According to PBEsol, CsRbInBiI6 (F-43m) has a volume of 47.3 Å³/atom. At the PBEsol level, Al2Co3Ti (#123) shows a volume of 11.8 Å³/atom. At the PET-OMat-S (machine-learned potential) level, AgNiZr4 (#124) shows a volume of 20.0 Å³/atom. At the vdW-DF-cx level, InSiTe3 (P-31m) shows a volume of 30.7 Å³/atom. At the r2SCAN+D3(BJ) level, Ca6SO2Cl6 (#162) shows a volume of 22.4 Å³/atom. At the r²SCAN level, Mg3Zn5O8 (Pm) shows a volume of 11.8 Å³/atom. At the MS2 level, Sc4As2PSe (#123) shows a volume of 19.9 Å³/atom. At the PET-OMat-S (machine-learned potential) level, NiK2Cs2O4 (#8) shows a volume of 22.9 Å³/atom. According to PBEsol, GaZr2C (#166) has a volume of 16.5 Å³/atom. At the CHGNet 0.3.0 (machine-learned potential) level, half-Heusler BiNiHo shows a volume of 22.6 Å³/atom. At the SevenNet-0 (machine-learned potential) level, SnSr4P (#123) shows a volume of 38.1 Å³/atom. At the HSE06 level, ULa2O6 (P-3m1) shows a volume of 14.3 Å³/atom. At the PBEsol level, Mg6SeS2Te3 (#157) shows a volume of 28.2 Å³/atom. At the PET-OMat-S (machine-learned potential) level, La2NiAl4Ge2 (I4/mmm) shows a volume of 20.4 Å³/atom. At the r2SCAN+D4 level, Cs3Rb2AuBi2 (R-3m) shows a volume of 44.8 Å³/atom. At the vdW-DF3-opt1 level, Al2PtIr2MnHf2 (#115) shows a volume of 15.2 Å³/atom. According to HSE06, BiY2La2Sb (#74) has a volume of 31.8 Å³/atom. According to PBEsol, ordered Na0.5Li0.5B6C (#6) has a volume of 7.7 Å³/atom. Experimentally, GaNi2Ta (Fm-3m) has a volume of 13.05 Å³/atom (diffraction). At the r2SCAN+rVV10 level, GaNi2Ta (#225) shows a volume of 12.9 Å³/atom. According to r²SCAN, MgRb2I4 (#139) has a volume of 44.0 Å³/atom. At the LDA level, OsHCl6 (#12) (remark: doubtful) shows a volume of 18.4 Å³/atom. At the SevenNet-l3i5 (machine-learned potential) level, Pt3O4 (#223) shows a volume of 13.0 Å³/atom. According to HSE06, ordered Zn0.25Cd0.75S0.25Te0.75 (#160) has a volume of 31.0 Å³/atom. At the PET-MAD-S 1.6 (machine-learned potential) level, TiHf3P5 (#8) shows a volume of 18.6 Å³/atom.